First-principles data

DFT (r2SCAN) run on Ca6LiNa2N3Se3 (C2/m) finished: ΔE_f = -1.30 eV per atom
PET-OMat-S (machine-learned potential) run on CuAu8Ge2 (C2/m) finished: ΔE_f = 0.03 eV per atom
MACE-MPA-0 (machine-learned potential) run on ordered Mg0.4Cd0.6Te (Imm2) finished: ΔE_f = -0.65 eV per atom
DFT (r2SCAN) run on InMg5 (Amm2) finished: ΔE_f = -0.05 eV per atom
DFT (r2SCAN) run on ZnO (zinc oxide) (Pbca) finished: ΔE_f = -1.60 eV per atom; vs measured: ZnO (P63mc): formation enthalpy -348.28 kJ/mol (298.15 K)
DFT (r2SCAN) run on wurtzstannite CZTS finished: ΔE_f = -0.58 eV per atom; vs measured: Cu2ZnSnS4 (I-4): formation enthalpy -467.6 kJ/mol
r²SCAN+SOC run on ZrMgSb (I4/mmm) (remark: doubtful: it includes the strain energy of another functional's geometry) finished: ΔE_f = -0.59 eV per atom
DFT (PBEsol) run on CoLaC2 (Cc) finished: ΔE_f = -0.34 eV per atom
DFT (r2SCAN) run on GaIn4Zn4Ge3 (P1) finished: ΔE_f = 0.14 eV per atom
MS2 run on Pt2La3Ge4 (C2/m) (remark: doubtful: it includes the strain energy of another functional's geometry) finished: ΔE_f = -1.05 eV per atom
r²SCAN-L run on Cu2Bi2Sr2S4TeSe (Amm2) (remark: doubtful: it includes the strain energy of another functional's geometry) finished: ΔE_f = -0.93 eV per atom
rSCAN run on MgAgP (F-43m) (remark: doubtful: it includes the strain energy of another functional's geometry) finished: ΔE_f = -0.41 eV per atom
DFT (r2SCAN) run on Ru5Cu3Ni (Imm2) finished: ΔE_f = 0.19 eV per atom
DFT (PBEsol) run on ordered InAs0.5Sb0.5 (Pmc21) finished: ΔE_f = -0.11 eV per atom
r²SCAN+SOC run on InZnScY (P42/mmc) finished: ΔE_f = -0.47 eV per atom
PET-OMAD-S (machine-learned potential) run on AuLaAs (P3m1) finished: ΔE_f = -1.01 eV per atom
hybrid DFT (HSE06) run on Ba4SiCl4 (C2/m) finished: ΔE_f = -1.96 eV per atom
DFT (PBEsol) run on Ru4Zr3Sc (R-3m) finished: ΔE_f = -0.65 eV per atom
SevenNet-0 (machine-learned potential) run on CuAcF6 (R-3m) finished: ΔE_f = -2.75 eV per atom
DFT (r2SCAN) run on W5V3 (P4/mmm) finished: ΔE_f = -0.10 eV per atom
hybrid DFT (HSE06) run on FeTiP (P-62m) (remark: doubtful: it includes the strain energy of another functional's geometry) finished: ΔE_f = -0.70 eV per atom
hybrid DFT (HSE06) run on WTi3C4 (I4/mmm) (remark: doubtful: it includes the strain energy of another functional's geometry) finished: ΔE_f = -0.82 eV per atom
DFT (r2SCAN) run on Pb6PtNiSrBa (Amm2) finished: ΔE_f = -0.43 eV per atom
hybrid DFT (HSE06) run on Pt6Co5W (Cmmm) (remark: doubtful: it includes the strain energy of another functional's geometry) finished: ΔE_f = -0.43 eV per atom